formula & symmetry & system & functional & remark & result & expt. \\
\hline
MnPdCo2Ni4 & Pmm2 & - & GGA-PBEsol & - & V/N 11.1 Å3/atom & - \\
BeCd2HgTe4 & Pm & -1.5% biaxial strain in the (010) plane & GGA-PBE & - & longest Hg–neighbour distance in the first coordination sphere 2.851 Å; (010) out-of-plane strain 1.291 % & - \\
AlB5N3P3 & C2 & - & GFN1-xTB (tight binding) & - & V/N 14.8 Å3/atom & - \\
TaInPCl & - & two-dimensional crystal, +3% biaxial strain in its plane & DFT-LDA & doubtful & ionization potential (IP) 4.33 eV & - \\
CaHgI3 & R3c & - & PET-MAD-S 1.6 (machine-learned potential) & without LO-TO splitting & maximum zone-center phonon frequency (no LO-TO splitting) 166 1/cm & - \\
ordered Li3OCl0.5Br0.5 & P4/mmm & - & DFT-LDA & - & lowest zone-centre optic mode frequency (negative when imaginary) 114.7 1/cm & - \\
zirconium disulfide & I41/amd & - & GGA-PBEsol & - & energy relative to the Fm-3m phase -135.1 meV atom⁻¹ & - \\
Ta2WN3 & P-62m & - & revPBE & - & theoretical band-gap energy 0.00 eV & - \\
high tridymite (silica) & - & +0.8% uniaxial strain along [0001] & Vashishta (force field) & without LO-TO splitting & maximum zone-center phonon frequency (no LO-TO splitting) 560 1/cm & unstrained SiO2 (P42/mnm): highest zone-centre phonon 966.2 cm⁻¹ (Raman) \\
Al2PAs & R3m & - & MACE-MPA-0 (machine-learned potential) & - & G_H 39.02 GPa; polycrystalline Young's modulus (Hill) 102.4 GPa; elastic tensor component C11 152.0 GPa; elastic tensor component C12 64.47 GPa; elastic tensor component C13 55.80 GPa; elastic tensor component C33 162.4 GPa & - \\
Mn2SSe & P-6m2 & at 5 GPa & GGA-PBEsol & - & V/N 14.0 Å3/atom & - \\
ordered Hf0.2Zr0.8O2 & I4/m & +1.5% biaxial strain in the (001) plane & HSE06@PBE & - & theoretical band-gap energy 5.15 eV & - \\
ordered In0.75Ga0.25 & Cmmm & at 2 GPa & PET-OMat-S (machine-learned potential) & doubtful: it relaxed to a cell whose proportions differ from the given one's by over 8%; without LO-TO splitting & maximum zone-center phonon frequency (no LO-TO splitting) 131 1/cm & - \\
hexagonal gallium telluride & - & - & PBE+D3(BJ) & - & compression modulus 27 GPa & GaTe (C2/m): bulk modulus 36.1 GPa (high-pressure diffraction) \\
Li2CoMn3O8 & R-3m & - & RPBE & - & net magnetization 0.57 μB/atom & - \\
In3Li5O4 & C2/m & - & GGA-PBE & - & heat of formation -1.18 eV per atom & - \\
L11 PdPt & - & +1.5% shear strain between [11-20] and [0001] & vdW-DF-C09 & - & DOS near E_F (about ±0.2 eV) 1.759 states/eV per atom; Fermi-surface average of v_F 3.566 10⁵ m/s & - \\
A-type yttrium oxide & - & +3% biaxial strain in the (11-20) plane & GGA-PBEsol & - & (11-20) out-of-plane strain -2.692 % & - \\
Ni2PI & R-3m & - & MACE-MPA-0 (machine-learned potential) & doubtful: it relaxed to a cell whose proportions differ from the given one's by over 8%; without LO-TO splitting & maximum zone-center phonon frequency (no LO-TO splitting) 300 1/cm & - \\
BiSbTe3 & Cm & - & PBEsol+D3(BJ) & - & V/N 30.9 Å3/atom & - \\
Ga3SbB2N6 & P3m1 & on the lattice of Ga3AlB2N6 & rev-vdW-DF2 & - & average distance from each atom to its closest neighbor 1.861 Å; mean distance d_avg of the 4 nearest atoms from the Sb site 2.294 Å & - \\
AsTe & F-43m & - & r2SCAN+D3(BJ) & - & DOS near E_F (about ±0.2 eV) 0.678 states/eV per atom; Fermi-surface average of v_F 7.198 10⁵ m/s; relative energy (rocksalt phase = 0) 424.3 meV atom⁻¹ & - \\
alpha-tellurium dioxide & P41212 & - & HSE06@PBE & - & theoretical band-gap energy 3.99 eV & band gap 3.69 eV (powder, 295 K, diffuse reflectance) \\
HfTi2Se6 & - & two-dimensional crystal, -1.2% uniaxial strain in its plane, at right angles to a shortest lattice vector & TPSS & - & theoretical band-gap energy 0.00 eV & - \\
Ca6AuSiN2 & Fm-3m & on the lattice of Ca6SiGeN2 & MACE-MPA-0 (machine-learned potential) & - & compression modulus 42 GPa & - \\
ZrCo3B2 & R-3m & - & GGA-PBE & - & net magnetization 0.00 μB/atom & - \\
Sr2GaMnO5F & Pmmm & +3% shear strain between [100] and [001] & GGA-PBEsol & not the ground state & average distance from each atom to its closest neighbor 2.039 Å; shortest center-to-vertex distance in the Sr coordination polyhedron 2.590 Å; longest Sr–neighbour distance in the first coordination sphere 2.821 Å & - \\
ordered Ge0.75Si0.25 & P3m1 & - & PET-MAD-S 1.6 (machine-learned potential) & - & heat of formation 0.01 eV per atom & - \\
ordered YPtP0.5Sb0.5 & R3m & - & GGA-PBE & doubtful: the cell is unstable against strain in DFT & elastic tensor component C11 116.5 GPa; elastic tensor component C12 111.2 GPa; elastic tensor component C13 73.70 GPa; elastic tensor component C33 165.2 GPa; elastic tensor component C44 -19.40 GPa & - \\
ordered Zn0.5Cd0.5Te & P3m1 & -0.75% uniaxial strain along [11-20] & PET-OMat-S (machine-learned potential) & - & V/N 32.8 Å3/atom & - \\
RuO2 & P42/mnm & - & SevenNet-0 (machine-learned potential) & - & V/N 10.8 Å3/atom & volume 10.46 Å³/atom (diffraction) \\
Mg4CuO5 & R-3m & - & MACE-MPA-0 (machine-learned potential) & - & lowest zone-centre optic mode frequency (negative when imaginary) -59.27 1/cm & - \\